ordered Cd₀.₄Zn₀.₆Se₀.₄Te₀.₆ (R3m)
functional: MGGAC
hole effective mass (harmonic mean over directions): 0.403 m_0

Mg1 Mo1 Ti2 (P4/mmm)
functional: HISS
remark: without LO-TO splitting
ω_max(Γ): 324 cm^-1

ordered Al₂Sb₀.₅P₀.₅Bi (I4̄)
functional: hybrid DFT (HSE06)
formation energy per atom: -0.23 eV atom⁻¹

Br1 Cl3 Li2 Zn1 (Cm)
functional: SG4
bulk modulus K: 15 GPa

Au1 Ni1 Rh1 Ta1 (I4̄m2)
functional: DFT (PBEsol)
remark: without LO-TO splitting
ω_max(Γ): 202 cm^-1

pyrophyllite dehydroxylate (Al₂Si₄O₁₁)
functional: DFT (PBEsol)
remark: doubtful: it includes the strain energy of another functional's geometry
formation energy per atom: -2.82 eV atom⁻¹

Ga2 Mn1 Sn6 (P6̄2m)
functional: hybrid DFT (HSE06)
remark: not the ground state; without LO-TO splitting
ω_max(Γ): 160 cm^-1

ordered AlP₀.₇₅As₀.₂₅ (R3m)
functional: DFT (PBEsol)
hole effective mass (harmonic mean over directions): 0.339 m_0
modulus of rigidity (Hill average): 44.14 GPa
isotropic Young's modulus in the Voigt–Reuss–Hill (VRH) scheme: 112.5 GPa
elastic constant C11: 150.6 GPa
elastic constant C12: 53.89 GPa

Hf1 Pt2 Si2 (I4/mmm)
functional: DFT (LDA)
formation energy per atom: -0.77 eV atom⁻¹

F5 H3 Sr4 (P4̄3m)
functional: DFT (PBEsol)
bulk modulus K: 59 GPa

Al1 Ca1 Si1 Zn2 (Imm2)
functional: HSEsol
electronic DOS in a window of about ±0.2 eV centered on the Fermi energy: 0.166 states/eV per atom
modulus of rigidity (Hill average): 55.80 GPa
isotropic Young's modulus in the Voigt–Reuss–Hill (VRH) scheme: 133.6 GPa
Voigt-Reuss-Hill Poisson ratio ν_VRH: 0.197
polycrystalline P-wave velocity: 5.975 km/s
transverse sound velocity vt of the polycrystalline aggregate: 3.670 km/s

Ba2 O4 Si1 (Fddd)
functional: DFT (r2SCAN)
remark: without LO-TO splitting
ω_max(Γ): 875 cm^-1
expt.: Ba2 O4 Si1 (Pnma): highest zone-centre phonon 910 cm⁻¹ (powder, Raman)

In1 S1 Te1 (Cmcm)
functional: DFT (r2SCAN)
average volume per atom: 26.7 Å3/atom

WNi2 (Immm), -2% biaxial strain in the (001) plane
functional: hybrid DFT (HSE06)
min. optical phonon freq. at Γ (imag. as negative): 154.3 cm^-1

Br2 Hg3 Sb2 (P1̄)
functional: PBEsol+D3(BJ)+SOC
remark: doubtful: it includes the strain energy of another functional's geometry
formation energy per atom: -0.19 eV atom⁻¹

Ag1 Ga2 Pt2 (P3̄m1)
functional: hybrid DFT (HSE06)
average volume per atom: 17.2 Å3/atom

Cs2MoOI5 (I4mm)
functional: hybrid DFT (HSE06)
remark: not the ground state
average volume per atom: 44.3 Å3/atom

In2Al2P3Sb (Cm)
functional: DFT (r2SCAN)
average P-site bond length (4 nearest neighbors): 2.489 Å

ordered PbSnS₁.₅Se₀.₅ (Cm)
functional: DFT (r2SCAN)
formation energy per atom: -0.54 eV atom⁻¹

ordered K₀.₅Rb₁.₅PdH₂ (Amm2)
functional: rev-vdW-DF2
hole effective mass (harmonic mean over directions): 1.685 m_0

Nb1 Ta2 V3 (R3̄m)
functional: DFT (PBEsol)
electronic DOS in a window of about ±0.2 eV centered on the Fermi energy: 1.174 states/eV per atom
modulus of rigidity (Hill average): 57.35 GPa
isotropic Young's modulus in the Voigt–Reuss–Hill (VRH) scheme: 157.4 GPa
elastic constant C11: 281.2 GPa
elastic constant C12: 169.8 GPa
elastic constant C13: 164.9 GPa

In1 N2 S1 Ti4 (P6̄m2)
functional: SevenNet-l3i5 (machine-learned potential)
bulk modulus K: 167 GPa

PtZn2Cu (Cmmm)
functional: MS2
average volume per atom: 13.2 Å3/atom

Nb3 O8 W1 (Pm3̄m), under uniaxial strain of +2.4% in the [111] direction
functional: r2SCAN-L
average volume per atom: 10.3 Å3/atom